First-principles data

Q: What does DFT (PBE) give for PbHgS2 (P3m1) (lattice parameters set to PbCdS2 values)?
A: The direction-averaged hole mass mh (harmonic mean) is 0.701 m0.

Task: estimate the PET-OMAD-S (machine-learned potential) result for Mg2Cd2P2BrCl (C2).
Answer: bulk modulus B0 26 GPa

Q: What does HSE06@PBE give for InAl3P4 (Pm) (under an applied pressure of 1 GPa)?
A: The calculated direct band gap is 2.465 eV.

Q: What does DFT (PBEsol) give for Sn3GeO8 (P2) (-1% uniaxial deformation along [010])?
A: The volume per atom is 11.2 Å³/atom.

Q: What does PBE+D3(BJ) give for TaWMo2S8 (Pmm2) (-0.8% uniaxial deformation along [001])?
A: The lattice parameter along the a axis is 3.198 Å, the b-axis lattice constant is 11.97 Å, the cell length c is 5.488 Å, the crystallographic density Dx is 6.425 g/cm3, the mean nearest-neighbour (NN) spacing is 2.408 Å and the shortest S–neighbor distance in the first coordination shell is 2.400 Å.

Q: What does PBE+D3(BJ) give for WMo2VS8 (P3m1) (biaxial ε∥ = +3%, (0001) plane)?
A: The volume per atom is 18.0 Å³/atom.

Task: estimate the DFT (PBEsol) result for InLiO (P4/mmm).
Answer: mean density of states in a window of roughly ±0.2 eV centred on EF 0.152 states/eV per atom

Q: What does DFT (PBE) give for InAl2GaO6 (R3) (+3% biaxial strain in (0001), no Poisson relaxation)?
A: The ΔE vs. the undeformed cell is 26.38 meV atom⁻¹ and the average in-plane stress (σxx + σyy)/2 (tensile > 0) is 13.60 GPa.

Q: What does SCAN give for MnFe2Co2Ni7 (Pmmm)?
A: The net magnetization is 1.47 μB per atom.

Task: estimate the PBE+D4 result for MgCdZn2O4 (Amm2) (+1.5% uniaxial strain along [010], other dimensions held).
Answer: direction-averaged hole mass mh (harmonic mean) 0.493 m0, ΔE vs. the undeformed cell 1.327 meV atom⁻¹ and applied uniaxial stress (σ > 0 for tension) 2.044 GPa

Task: estimate the DFT (PBEsol) result for a two-dimensional (2D) nanosheet of GeI2.
Answer: ionization potential (IP) 5.76 eV

Task: estimate the DFT (PBE) result for Pb3Zn3S2Se4 (P4mm).
Answer: formation energy -0.39 eV per atom

Task: estimate the SCAN result for cubic BAs (F-43m) (+1% biaxial strain in the (001) plane).
Answer: ΔE vs. the undeformed cell 2.540 meV atom⁻¹ and average in-plane stress (σxx + σyy)/2 (tensile > 0) 3.207 GPa

Q: What does optB88-vdW give for CrB-type SrSi (Cmcm) (remark: doubtful)?
A: The average Fermi velocity is 3.697 10⁵ m/s.

Q: What does CHGNet 0.3.0 (machine-learned potential) give for AlGaB4N6 (Pm) (biaxial ε∥ = -1%, (001) plane)?
A: The ΔE vs. the undeformed cell is 2.328 meV atom⁻¹ and the average in-plane stress (σxx + σyy)/2 (tensile > 0) is -5.236 GPa.

Task: estimate the DFT (PBE) result for Mn3Co3Pt2 (P4mm) (+1.2% uniaxial strain along [110]) (remark: not the ground state).
Answer: volume per atom 13.4 Å³/atom

Task: estimate the r2SCAN meta-GGA result for Cd2SeTe (P-4m2).
Answer: volume per atom 32.0 Å³/atom

Task: estimate the DFT (PBEsol) result for cubic double perovskite Ba2CaOsO6 (biaxial ε∥ = +1%, (111) plane) (remark: not the ground state).
Answer: mean density of states in a window of roughly ±0.2 eV centred on EF 0.519 states/eV per atom, spin polarization P close to the Fermi level 64.40 %, largest local spin magnetic moment μ_spin 1.096 μ_B, ΔE vs. the undeformed cell 1.486 meV atom⁻¹ and average in-plane stress (σxx + σyy)/2 (tensile > 0) 1.866 GPa

Task: estimate the DFT-LDA result for HfPtSe2Te2 (P2/m).
Answer: mean density of states in a window of roughly ±0.2 eV centred on EF 0.239 states/eV per atom

Q: What does r²SCAN+D3(BJ) give for Ti3C2Ge MAX phase (under an applied pressure of 4.5 GPa)?
A: The volume per atom is 11.8 Å³/atom.

Q: What does r2SCAN meta-GGA give for 1T-PdSe2 (P-3m1) (at 3 GPa)?
A: The mean density of states in a window of roughly ±0.2 eV centred on EF is 0.395 states/eV per atom.

Q: What does DFT (PBEsol) give for BaSnN2C2S2Cl2 (Pm) (+1.6% biaxial strain in the (001) plane, other dimensions held)?
A: The mean nearest-neighbour (NN) spacing is 1.905 Å, the shortest Sn–neighbor distance in the first coordination shell is 2.604 Å and the maximum distance from Sn to its first-shell neighbors is 2.978 Å.

Q: What does r2SCAN meta-GGA give for In5Al3N8 (C2/m)?
A: The direction-averaged hole mass mh (harmonic mean) is 0.695 m0.

Q: What does r2SCAN meta-GGA give for CdHgZn2S4 (P3m1)?
A: The lattice parameter along the a axis is 3.966 Å, the cell length c is 13.24 Å, the crystallographic density Dx is 5.266 g/cm3, the mean nearest-neighbour (NN) spacing is 2.408 Å, the shortest Zn–neighbor distance in the first coordination shell is 2.322 Å and the maximum distance from Zn to its first-shell neighbors is 2.398 Å.

Q: What does PBEsol+U give for CoRh2O4 (Fd-3m) (+2% biaxial strain in the (001) plane)?
A: The largest local spin magnetic moment μ_spin is 2.650 μ_B.
In experiments on unstrained CoRh2O4 (cubic spinel, Fd-3m), the ordered moment is 3.11 μB (for Co, 4 K, neutron powder diffraction).

Q: What does HSE06 hybrid DFT give for GeSi7 (Pmm2) (shear strain of +3% between the [100] and [010] directions)?
A: The calculated direct band gap is 1.170 eV.

Task: estimate the DFT-LDA result for MoNbSe4 (P-6m2).
Answer: mean density of states in a window of roughly ±0.2 eV centred on EF 0.474 states/eV per atom

Task: estimate the r2SCAN meta-GGA result for coesite (SiO2) (C2/c).
Answer: calculated energy band gap 6.53 eV
As measured, SiO2 (P3121) has a band gap of 8.6 eV (XPS valence edge plus core-level electron energy loss onset).

Task: estimate the DFT-LDA result for CdI2-type SnSe2 (biaxial ε∥ = -1%, (0001) plane) (remark: without LO-TO splitting).
Answer: highest Γ-point phonon frequency 250 cm⁻¹

Task: estimate the GLLB-SC result for In2Ga5AlN8 (Cm).
Answer: calculated direct band gap 2.255 eV

Task: estimate the HSE06 hybrid DFT result for a two-dimensional (2D) nanosheet of SnSeTe (lattice parameters set to MoSeTe values) (remark: doubtful: this k-mesh is coarse for a metal).
Answer: workfunction 5.66 eV

Task: estimate the revPBE result for Pb2HfSnO6 (P4/mmm).
Answer: effective mass of electrons 0.34 m0